First-principles data

compound, space group, system, experimental value, method, remark, volume per atom [Å³/atom]
PbCdTe2, P3m1, -, -, r²SCAN, -, 40.9
tetragonal Cr₄Fe₂PtNi₃, P4mm, -, -, MACE-MPA-0 (machine-learned potential), -, 12.1
ScAgSe2, P-3m1, +2.25% biaxial strain in the (10-10) plane, -, HSE, -, 22.5
CdGeTeO6, P312, -, -, SCAN, -, 12.0
tetragonal MgCdS₂, P4/mmm, at 12 GPa, -, GGA-PBEsol, -, 16.7
orthorhombic Cr₂B₃, Cmcm, +0.5% uniaxial strain along [010], unstrained Cr2B3 (Cmcm): volume 8.10 Å³/atom (diffraction), BEEF-vdW, -, 7.9
CaAl2Te4, I422, -, -, HSE, -, 31.7
orthorhombic AgInS₂, Pmn2₁, -, AgInS2 (R-3m): volume 19.76 Å³/atom (diffraction), PET-OMAD-S (machine-learned potential), -, 24.2
Al8N2P4SbAs, Amm2, -2.25% uniaxial strain along [001], -, r²SCAN, -, 18.4
hexagonal IrNi₃SiGe, P6̄m2, -, -, PET-OMat-S (machine-learned potential), -, 12.5
orthorhombic ZrCoSi, Pnma, +2.4% biaxial strain in the (010) plane, -, GGA-PBEsol, -, 14.7
monoclinic ScSbRu₂O₆, C2/m, -, -, GGA-PBEsol, -, 11.3
Co6InO8, Fm-3m, -, -, MACE-MPA-0 (machine-learned potential), -, 13.5
tetragonal Ni₂Al₃, I4/mmm, -, -, MEAM (force field), doubtful: it relaxed to a cell whose proportions differ from the given one's by over 8%, 12.8
trigonal Sc₃Pd₂Cu, P3̄m1, -, -, MACE-MPA-0 (machine-learned potential), -, 17.9
Nb4CoPt3Al4, Pm, -, -, GGA-PBEsol, -, 15.2
orthorhombic HfTaW₂Si₄, Pmmm, -, -, r²SCAN, -, 15.3
tetragonal Sr₂AgAuBi₂, P4̄m2, -2% uniaxial strain along [100], -, GGA-PBEsol, -, 29.2
ZrTa2Ti3Ge2Si, Amm2, -, -, MACE-MPA-0 (machine-learned potential), -, 16.6
hexagonal V₂MoTiN₄, P6̄m2, -, -, HSE, -, 9.0
Sr2YInTe4, P2/m, -, -, GGA-PBEsol, -, 33.7
orthorhombic K₂VCl₃F, Immm, spins alternating (110) planes, -, GGA-PBEsol, -, 22.3
CdZn3Te4, P-4m2, -, -, Stillinger-Weber (force field), -, 29.7
tetragonal LaAu₂Zn₂, I4/mmm, -, -, r²SCAN, -, 20.9
C3H12GaN, R3m, at 2 GPa, "C3H12GaN (R3m) at ambient pressure: volume 9.78 Å³/atom (150 K, diffraction)", DFT-LDA, -, 7.4
cubic BaSr₃O₄, Pm3̄m, -, -, r²SCAN+SOC, -, 18.4
triclinic C₁₂H₂₄N₂S₂, P1̄, at 1.5 GPa, -, r²SCAN+rVV10, -, 7.9
orthorhombic Mn₃Pt₄Ni, Cmmm, +2.4% uniaxial strain along [100], -, GGA-PBEsol, -, 13.7
tetragonal Al₂TeS, P4/mmm, -, -, PET-OMAD-S (machine-learned potential), -, 20.9
rhombohedral ZnGa₂GeO₆, R3, -, -, r²SCAN, -, 9.8
trigonal Ag₈Pd, P3̄m1, -, -, SG4, -, 16.4
Mg2Be3SSe4, R3m, -, -, GGA-PBEsol, -, 19.7